compound; space group; experiment; theory; result
InHf2NbO8; P1; -; r2SCANh; calculated minimum direct energy gap 4.68 eV
ordered NbIBr₂.₅Cl₀.₅; P1; -; HSE06; calculated minimum direct energy gap 1.52 eV
RbNaHg2Cl6; Pmn21; -; HSE06; calculated minimum direct energy gap 3.69 eV
BaAcPaTiO6; R3; -; r2SCAN; calculated minimum direct energy gap 0.14 eV
NbIBr₃; Immm; -; HSE06; calculated minimum direct energy gap 1.81 eV
RbCaYF₆; P6̄; -; HSE06; "calculated minimum direct energy gap 9.36 eV; theoretical density 4.36 g/cc; decomposition energy ΔE_d (compound minus competing phases) 68 meV/atom"
Zn2FeO3; Cmc21; -; HSE06; "calculated minimum direct energy gap 0.75 eV; theoretical density 5.34 g/cc"
KMn₃O₄; I4̄; -; r2SCAN+U; calculated minimum direct energy gap 1.31 eV
Ba2GeSe4; P21/m; -; HSE06; calculated minimum direct energy gap 2.41 eV
B5PS4; P3m1; -; HSE06; "calculated minimum direct energy gap 3.54 eV; theoretical density 2.37 g/cc; decomposition energy ΔE_d (compound minus competing phases) 43 meV/atom"
aluminum oxide hydroxide; Cm; AlO(OH) (diaspore, Pnma): density = 3.44 g/cm³ (single crystal); PBE0; "calculated minimum direct energy gap 8.49 eV; theoretical density 3.46 g/cc; decomposition energy ΔE_d (compound minus competing phases) 32 meV/atom"
Rb₂CuAs; Cmcm; -; HSEsol; "calculated minimum direct energy gap 1.70 eV; theoretical density 4.24 g/cc; decomposition energy ΔE_d (compound minus competing phases) -25 meV/atom"
titanous chloride; C2/m; -; r2SCAN+rVV10; calculated minimum direct energy gap 0.53 eV
silver monoiodide; P321; AgI (P63mc): band gap = 2.8 eV; r2SCAN; calculated minimum direct energy gap 1.72 eV
GeTa₄O₁₂; I4̄; -; r2SCAN; calculated minimum direct energy gap 3.88 eV
Cs2ZnSiTe4; C222; -; HSE06; calculated minimum direct energy gap 1.51 eV
K₂CuNbSe₄; Fddd; -; r2SCANh; "calculated minimum direct energy gap 2.31 eV; theoretical density 3.87 g/cc; decomposition energy ΔE_d (compound minus competing phases) 10 meV/atom"
spinel manganese(IV) oxide; -; MnO2 (P42/mnm): band gap = 0.26 eV (powder); PBE; calculated minimum direct energy gap 1.62 eV
columbite titanium(IV) oxide; -; TiO2 (anatase, I41/amd): smallest direct gap = 3.5 eV; r2SCAN; calculated minimum direct energy gap 3.08 eV
cadmium germanium nitride; R3̄m; -; HSEsol; "calculated minimum direct energy gap 2.41 eV; theoretical density 8.35 g/cc; decomposition energy ΔE_d (compound minus competing phases) 401 meV/atom"
Na5NiO2(CO3); Pmm2; -; r2SCAN; calculated minimum direct energy gap 1.07 eV
Mg₂CdWN₄; Pc; -; r2SCAN; calculated minimum direct energy gap 3.01 eV
CaThF₆; P6̄m2; -; PBE0; "calculated minimum direct energy gap 8.64 eV; theoretical density 6.14 g/cc; decomposition energy ΔE_d (compound minus competing phases) 111 meV/atom"
RbKO; P4/nmm; -; r2SCAN; calculated minimum direct energy gap 2.47 eV